DFT results

Compound & Symmetry & System & Theory & Remark & Result & lab value \\
\hline
alpha-K$_2$ZnBr$_4$ & - & - & r²SCAN+rVV10 & - & formation energy per atom -1.60 eV/atom & - \\
KTeOF$_3$ & P4$_2$/n & - & r2SCAN meta-GGA & - & density 3.97 g cm⁻³; decomposition energy ΔE$_d$ (compound minus competing phases) -29 meV/atom; cohesive energy per atom 3.73 eV/atom & - \\
Mg$_2$Ga$_2$Se$_4$S & P-3m1 & - & HSE06 hybrid DFT & - & computed minimum direct band gap 1.53 eV & - \\
mercury lead phosphide (HgPb$_2$P$_2$) & P-3m1 & - & r²SCAN+rVV10 & - & formation energy per atom 0.07 eV/atom & - \\
NO2Cl & P21 & - & optB86b-vdW & - & computed bandgap 3.01 eV & - \\
Si$_2$Cl$_3$F & Cm & - & an independent-particle absorption spectrum (r²SCAN+rVV10, shifted to HSE06's gap) & - & birefringence at a wavelength of 589 nm 0.449; index of refraction n for 589 nm light 1.93; computed absorption onset relative to the band gap 0.12 eV & - \\
manganese chloride (MnCl$_3$) & P3$_1$ & - & HSE06 hybrid DFT & - & computed minimum direct band gap 1.70 eV & - \\
KLi$_2$BO$_3$ & Amm2 & - & r2SCAN meta-GGA & - & atomic volume 14.7 Å³ per atom & KLi2BO3 (Pnma): volume 11.82 Å³/atom (diffraction) \\
rubidium strontium iridium hydride (RbSrIrH$_6$) & F-43m & - & r2SCAN meta-GGA & - & total magnetic moment per atom 0.00 μ_B/atom & - \\
VO2F & C2/m & - & r2SCAN meta-GGA & - & atomic volume 13.0 Å³ per atom & - \\
cesium copper sulfide (CsCu$_4$S$_3$) & P4/mmm & - & r2SCAN meta-GGA & - & atomic volume 18.9 Å³ per atom & - \\
huntite-type HoAl$_3$(BO$_3$)$_4$ & - & - & r²SCAN, for one domain at 0 K & - & magnitude of d$_{33}$ along [001] 0.0 pC/N & - \\
AlICl4 & C2/c & - & r2SCAN meta-GGA & - & computed minimum direct band gap 2.10 eV & - \\
nickel gallium tin sulfide (Ni$_3$GaSnS$_2$) & R-3m & - & r2SCAN meta-GGA & - & formation energy per atom -0.40 eV/atom & - \\
Zr-Ag-Sn compound ZrAgSn & P6$_3$mc & - & DFT (PBEsol) & - & total magnetic moment per atom 0.00 μ_B/atom & - \\
cadmium chloride (CdCl) & Immm & - & r²SCAN+rVV10 & without LO-TO splitting & maximum zone-center phonon frequency (no LO-TO splitting) 229 cm-1 & - \\
yttrium scandium vanadium oxide (YScV$_2$O$_8$) & I-4m2 & - & r2SCAN meta-GGA & - & atomic volume 12.5 Å³ per atom & - \\
PbScO$_2$F & P4/mmm & - & HSE06 hybrid DFT & - & computed bandgap 2.59 eV & - \\
AgSeS & Pmn2$_1$ & - & anisotropic Eliashberg theory in PBEsol & - & anisotropic Eliashberg T$_c$ 1.7 K & - \\
CoSbTe & Pmn2$_1$ & - & r2SCAN meta-GGA & - & density 8.16 g cm⁻³; decomposition energy ΔE$_d$ (compound minus competing phases) -21 meV/atom; cohesive energy per atom 3.36 eV/atom; total density of states (TDOS) at E$_F$ 0.23 per eV per atom & CoSbTe (marcasite type, Pnnm): density 8.11 g/cm³ (298 K, X-ray density) \\
scandium rhodium carbide (Sc$_3$RhC$_4$) & Immm & - & r²SCAN+rVV10, for the best-conducting or the mean polarisation & - & energy of the lowest-lying plasmon mode for the most conducting or the mean polarization 12.82 eV & - \\
scandium zirconium technetium germanide (ScZr$_2$TcGe$_2$) & Immm & - & r2SCAN meta-GGA & - & formation energy per atom -0.81 eV/atom & - \\
CaCd(SeCN)4 & P-1 & gap: HSE06, wavelength: 589, thickness: 500 & r²SCAN with independent particles and HSE06's gap, at long wavelengths & - & static refractive index in the independent-particle approximation 1.93; static birefringence Δn (IPA) 0.539 & - \\
sodium barium iron hydride (NaBaFeH$_7$) & Pmn2$_1$ & - & DFT (PBEsol) & - & formation energy per atom -0.36 eV/atom & - \\
rocksalt LiCl & Fm-3m & - & r²SCAN+rVV10 & - & total magnetic moment per atom 0.00 μ_B/atom & - \\
cesium lutetium fluoride (CsLuF$_4$) & P4/nmm & - & r2SCAN meta-GGA & - & density 5.34 g cm⁻³; decomposition energy ΔE$_d$ (compound minus competing phases) 48 meV/atom; cohesive energy per atom 5.32 eV/atom & - \\
potassium rhodium arsenide (KRh$_2$As$_2$) & I4/mmm & - & r²SCAN+rVV10, from the Fermi surface & - & mean plasma frequency 3.45 eV & - \\
sodium calcium arsenide (NaCaAs) & Pnma & - & r²SCAN+rVV10 & without LO-TO splitting & maximum zone-center phonon frequency (no LO-TO splitting) 242 cm-1 & - \\
La(HCO$_2$)$_3$ & R3m & - & r²SCAN+rVV10 & - & formation energy per atom -1.59 eV/atom & - \\
HfO(C$_4$O$_4$) & P4/m & - & r²SCAN, of the electrons alone, at long wavelengths & - & n$_{max}$ − n$_{min}$ 0.256; refractive index 1.856 & - \\
BaIr2BP & I4mm & - & r2SCAN meta-GGA & - & Allen-Dynes logarithmic average frequency ω$_{ln}$ calculated with the r2SCAN functional 19.2 meV; r2SCAN-calculated λ × mean-squared phonon energy 221 meV² & - \\
Na$_2$Si$_3$O$_7$ & P2$_1$/c & - & r²SCAN+rVV10 & - & computed bandgap 4.96 eV & - \\